PET-MAD-S 1.6 (machine-learned potential) predicts that hexagonal Hf-Pt-Ga compound HfPt2Ga [P6_3/mmc] has a bulk modulus of 174 GPa.

vdW-DF-cx gives tetragonal NaLiCdSnTe4 [I-4] a formation energy of -0.47 eV per atom.

PET-OMAD-S+D3(BJ) (machine-learned potential) gives triclinic MgBi4O8 (magnesium bismuth oxide) [P-1] ((001) plane strained biaxially by +1%) (remark: without LO-TO splitting) a highest zone-center phonon of 536 cm⁻¹.

HSE06 predicts that post-perovskite calcium stannate has a theoretical band gap of 4.27 eV. In experiments on CaSnO3 (Pnma), the optical gap is 4.44 eV (at an unstated temperature).

WC gives trigonal Cs2La2SSe3 [P3m1] ((0001) plane strained biaxially by +1.5%) a theoretical band gap of 2.21 eV.

PBEsol gives TiWInC [P-6m2] a volume of 14.3 Å³ per atom.

r2SCAN predicts that rhombohedral Ba-Rh-Cd compound BaRh2Cd [R-3m] has a lattice constant a of 4.651 Å, a lattice constant c of 16.32 Å, a density of 7.422 g/cm³ and a mean distance to the nearest neighbour of 2.733 Å.

AK13 predicts that LiAuO2 [Cmcm] has an electron effective mass of 1.35 electron masses.

PBEsol gives trigonal Cd3Zn5S8 (cadmium zinc sulfide) [P3m1] (remark: doubtful) a mean electronic relative permittivity of 6.252, a mean lattice thermal conductivity at 300 K of 7.289 W/(m K), a lattice thermal conductivity across the c axis at 300 K of 8.343 W/(m K), a lattice thermal conductivity along the c axis at 300 K of 5.179 W/(m K), a mean lattice thermal conductivity at 300 K with a single isotope of each element of 7.625 W/(m K) and a long-wavelength refractive index (mean over directions) of 2.500.

PET-OMat-S (machine-learned potential) gives GaIn6Sb2As5 [R3m] a volume of 30.8 Å³ per atom.

MS-B86bl predicts that cubic Mg-Au-Ag-In compound MgAuAgIn [F-43m] has a density of states within about 0.2 eV of the Fermi level of 0.225 states/eV per atom and a mean Fermi velocity of 13.40 10⁵ m/s.

PBEsol predicts that rhombohedral Cd4SSe3 [R-3m] (remark: without LO-TO splitting) has a highest zone-center phonon of 224 cm⁻¹.

PBEsol gives VMo [Cmm2] a phonon-limited resistivity at 300 K of 8.7 μΩ cm.

r2SCAN predicts that NbO [Pm-3m] (+2% biaxial strain in the (110) plane) (remark: without LO-TO splitting) has a highest zone-center phonon of 477 cm⁻¹.

r2SCAN+rVV10 predicts that tetragonal MnAl2Te4 (manganese aluminum telluride) [I-42m] (+2.25% [001]/[110] shear strain) has a largest spin moment on one atom of 4.466 μB, an energy relative to the unstrained cell of 1.010 meV/atom and a shear stress of 0.462 GPa.

rMS-RPBEl gives tetragonal K2CdGeS4 [I-4] a hole mass (harmonic mean over directions) of 1.349 m_e.

PBEsol predicts that hexagonal La-Pt-Ag compound LaPt4Ag [P-6m2] has an elastic constant C33 of 307.2 GPa, an elastic constant C44 of 60.22 GPa, a Drude plasma energy (mean over directions) of 3.312 eV, a Drude plasma energy (in the basal plane) of 3.096 eV, a Drude plasma energy (along c) of 3.705 eV and a resistivity times mean free path, ρλ (mean over directions) of 16.80 10⁻¹⁶ Ω m².

PBEsol predicts that BeNa2I3Br [Cm] (remark: without LO-TO splitting) has a highest zone-center phonon of 477 cm⁻¹.

PET-OMat-S (machine-learned potential) predicts that trigonal Pd-Cu-Sn compound Pd2CuSn2 [P-3m1] (remark: without LO-TO splitting) has a highest zone-center phonon of 173 cm⁻¹.

r2SCAN predicts that In2GaAs2Bi [Cm] has a volume of 29.4 Å³ per atom.

PBEsol predicts that cubic Al-Sc-Ir-Pt compound AlScIrPt [F-43m] has a lowest optical phonon at the zone centre (negative if imaginary) of 106.2 cm⁻¹.

HSE06 predicts that hexagonal CsLaS2 (cesium lanthanum sulfide) [P6_3/mmc] has a theoretical smallest direct gap of 3.608 eV.

r2SCAN gives Ni6Ge2Si [P-62m] (-1% biaxial strain in the (0001) plane) a density of states within about 0.2 eV of the Fermi level of 0.281 states/eV per atom.

LDA predicts that HfPt2Se5Te [Cm] (remark: doubtful) has an electron effective mass of 0.82 electron masses.